PBEsol predicts that a N<sub>i</sub><sup>0</sup> center in trigonal Al<sub>2</sub>GaN<sub>3</sub> (space group P-3m1, trigonal) (24-atom simulation cell) has a total magnetization of the cell of 1 μ_B and a largest local magnetic moment (spin contribution) of 0.139 μ_B.

LDA predicts that ZrSnS4 (space group C2/m) has a V/N of 21 A^3/atom.

PBE gives monoclinic GaInN<sub>8</sub>Sc<sub>2</sub>Y<sub>4</sub> (space group Cm, monoclinic) (remark: doubtful: it includes the strain energy of another functional's geometry) an energy relative to the composition-weighted average of Y<sub>2</sub>ScInN<sub>4</sub> and Y<sub>2</sub>ScGaN<sub>4</sub> in their C2/m forms of 2.937 meV atom⁻¹.

Experimentally, Si2Ti (Fddd) has a work function of 3.95 eV. PBEsol predicts that the C49 Si<sub>2</sub>Ti(100) surface (3.5 Å thin film) has a vacuum work function of 4.4 eV.

PBE gives trigonal Si<sub>5</sub>Sn (space group P3m1, trigonal) a theoretical highest occupied to lowest unoccupied eigenvalue gap of 0.163 eV.

PBEsol predicts that a (110)-oriented film of AgLi<sub>2</sub>Pb (ca. 9 Å thick, outermost lead exchanged for magnesium) has an average nearest-neighbor distance ⟨d<sub>NN</sub>⟩ of 2.742 Å, a thickness between the outermost atoms of 7.752 Å and a nearest-neighbor distance between a substituted site and the rest of the film of 2.714 Å.

PBEsol gives AgPd3 (space group Pm-3m) an electronic DOS in a window of about ±0.4 eV centered on the Fermi energy of 0.959 states/eV per atom, an intraband plasma frequency ω<sub>p</sub> (isotropic average) of 6.620 eV and a ρ × λ (directional average) of 6.360 10⁻¹⁶ Ω m².

As measured, undoped Hf3S5Se (alloy, P-3m1) has a band gap of 1.73 eV (300 K, optical absorption edge). PBE+D3(BJ) predicts that a P<sub>S</sub> center (site 5 of 5) in trigonal Hf<sub>3</sub>S<sub>5</sub>Se (space group P3m1, trigonal) (site fraction 1/20) has a theoretical width of the largest electronic gap close to E<sub>F</sub> of 0.296 eV and a theoretical highest occupied to lowest unoccupied eigenvalue gap of 0.000 eV.

WC gives a V<sub>Hf</sub><sup>0</sup> center in anatase HfO<sub>2</sub> (space group I4<sub>1</sub>/amd, tetragonal) (30-atom simulation cell) a total magnetization of the cell of 4 μ_B and a largest local magnetic moment (spin contribution) of 0.398 μ_B.

LAK predicts that IrNiAs (space group P4/nmm) (remark: doubtful: the average over energy may be far from the value at the Fermi level itself, and can even change the other way) has an electronic DOS in a window of about ±0.4 eV centered on the Fermi energy of 0.231 states/eV per atom.

LDA predicts that rhombohedral BrINi (space group R3m, rhombohedral) has a largest local magnetic moment (spin contribution) of 1.192 μ_B.

r2SCAN predicts that hexagonal GePd<sub>12</sub>Si<sub>3</sub>Zr<sub>2</sub> (space group P-6, hexagonal) has a ΔE<sub>f</sub> of -0.6 eV atom⁻¹.

PW91 gives the trigonal ordered Cd<sub>0.5</sub>Hg<sub>0.5</sub>Te(11-20) surface (space group P3m1, trigonal) (9.4 Å thin film) (remark: doubtful: it includes the strain energy of another functional's geometry) a surface energy per unit area of 0.1 J/m².

PBE gives the (111) surface of CoPd3 (space group Pm-3m) (8.9 Å film) an average nearest-neighbor distance ⟨d<sub>NN</sub>⟩ of 2.641 Å, a distance between the top and bottom atomic planes of the slab of 6.731 Å and a separation of the closest pair of atoms of 2.620 Å.

PW91 gives a V<sub>Si</sub><sup>0</sup> center in zincblende Si<sub>0.5</sub>Sn<sub>0.5</sub> (32-atom simulation cell) (remark: doubtful: the moment doesn't fit the electron count, so bands are partly filled on this k-mesh) a total magnetization of the cell of 0.571 μ_B and a largest local magnetic moment (spin contribution) of 0.064 μ_B.

In experiments on bulk PdSbSc (F-43m), the band gap is 0.23 eV. HSE06 predicts that the half-Heusler PdSbSc(110) surface (4.4 Å thin film) has a theoretical VBM–CBM gap of 0.9 eV.

Experiment gives bulk PRuZr (P-62m) a band gap of 0 eV (a metal, no gap). PBE predicts that the h-PRuZr(10-10) surface (5.6 Å thin film) has a theoretical VBM–CBM gap of 0.0 eV.

PBE predicts that monoclinic Hf<sub>2</sub>O<sub>12</sub>SnSr<sub>4</sub>Zr (space group P2/m, monoclinic) has a V/N of 14 A^3/atom.

PET-OMAD-S (machine-learned potential) gives the zincblende BP(110) surface (6.4 Å thin film) a surface energy per unit area of 2.2 J/m².

As measured, Cd0.2Zn0.8S (alloy, F-43m) has a band gap of 3.25 eV (film, 190 nm, optical absorption). B3LYP+D4 predicts that rhombohedral ordered Cd<sub>0.2</sub>Zn<sub>0.8</sub>S (space group R3m, rhombohedral) has a theoretical VBM–CBM gap of 3.1 eV.

PBE+D3(BJ) gives a sheet of LaOI (space group P4/nmm) (1 layer) an electron effective mass m* of 0.61 m_e.

PBE predicts that trigonal Y<sub>2</sub>CH<sub>2</sub> (space group P-3m1, trigonal) (remark: doubtful: it includes the strain energy of another functional's geometry) has a ΔE<sub>f</sub> of -0.6 eV atom⁻¹.

vdW-DF-cx gives a two-dimensional structure of monoclinic Ga<sub>3</sub>S<sub>2</sub>Se (space group C2/m, monoclinic) (1 ML) (remark: doubtful: it includes the strain energy of another functional's geometry) a ΔE<sub>f</sub> of -0.6 eV atom⁻¹.

PBE+D3(BJ) gives the rhombohedral ordered Na<sub>0.5</sub>Li<sub>0.5</sub>Cl(11-20) surface (space group R-3m, rhombohedral) (9.4 Å thin film) an electron affinity of 1.8 eV.